Computed values

Within r2SCAN, SnAg<sub>3</sub>K<sub>4</sub>F<sub>14</sub> (R-3m) is found to have a G of 13 GPa and a modulus of elasticity in tension of 35 GPa.
zavaritskite (BiOF) (P4/nmm) was studied in HSE06, where its Heyd–Scuseria–Ernzerhof (HSE06) bulk modulus B equals 123 GPa, its HSE06 shear modulus G equals 43 GPa and its elastic modulus E at the HSE06 level equals 115 GPa.
Mn2O(PO4) (C2/c) was studied in r²SCAN+U, where its calculated E<sub>g</sub>^dir equals 0.90 eV.
Ag<sub>9</sub>Zr<sub>2</sub>As<sub>5</sub> (P2<sub>1</sub>/m) (non-spin-polarized) was studied in r²SCAN+rVV10, where its ΔE<sub>f</sub> equals -0.29 eV atom⁻¹.
Within the learned potential PET-MAD, at its own relaxed structure and not DFT's, Al2Se3 (Pnma) is found to have a V<sub>0</sub> (MLIP-relaxed structure) of 24.25 Å3/atom, a MLIP formation energy (MLIP-relaxed structures) of -1.015 eV atom⁻¹ and a MLIP energy above competing phases (MLIP-relaxed structures) of -52 meV per atom. Measurements on Al2Se3 (Cc) find a volume of 24.63 Å³/atom (diffraction). Measurements on Al2Se3 (phase not stated) find a formation enthalpy of -135 kcal/mol (298 K).
Within r2SCAN, Cr<sub>2</sub>BaAs<sub>2</sub> (I4/mmm) is found to have a D<sub>calc</sub> of 5.75 g cm⁻³, a formation energy ΔE<sub>cp</sub> relative to the most competing phases of -62 meV per atom, a cohesive energy per atom of 3.69 eV atom⁻¹ and a density of states at the Fermi level of 0.56 per eV per atom.
NiFeSi (Pnma) was studied in PBEsol, where its D<sub>calc</sub> equals 7.54 g cm⁻³, its formation energy ΔE<sub>cp</sub> relative to the most competing phases equals 99 meV per atom and its density of states at the Fermi level equals 0.94 per eV per atom.
RhFeO<sub>3</sub> (P6<sub>3</sub>/mmc) was studied in r²SCAN+U, where its stabilisation energy of the lowest-energy order found (collinear or non-collinear) with respect to the candidate's own magnetic order equals 17.7 meV per magnetic atom, its non-collinear energy gain ΔE at fixed cell and atomic positions equals 22.7 meV per magnetic atom, its spin-spin angle θ<sub>ij</sub> of the nearest noncollinear pair equals 120 deg, its E(lowest collinear) − E(noncollinear) equals 17.7 meV per magnetic atom, its energy gain of noncoplanar order over the lowest coplanar or collinear state equals 0.0 meV per magnetic atom and its stabilization energy of the lowest collinear or noncollinear state relative to the ferromagnet equals 281 meV per magnetic atom.
Within r2SCAN, TaSr<sub>4</sub>P (P-3m1) is found to have a net magnetic moment μ of 0.16 μB/atom.
Within r²SCAN+rVV10, ZrYLiON<sub>2</sub> (R3m) is found to have a G of 69 GPa and a modulus of elasticity in tension of 176 GPa.
AuCuFe<sub>2</sub>P<sub>2</sub> (P2<sub>1</sub>/m) was studied in r²SCAN+rVV10, where its site magnetic moment (max.) equals 1.53 μB, its J<sub>s</sub> equals 0.00 T and its abs((N_↑ − N_↓)/(N_↑ + N_↓)) at E<sub>F</sub> equals 0.00 %.
Within r2SCAN, LiFe2Ga4 (I4/mmm) is found to have a site magnetic moment (max.) of 2.56 μB, a J<sub>s</sub> of 0.00 T, an abs((N_↑ − N_↓)/(N_↑ + N_↓)) at E<sub>F</sub> of 0.00 % and a min(E<sub>non</sub>-FM) − E<sub>FM</sub> of -149 meV per magnetic atom.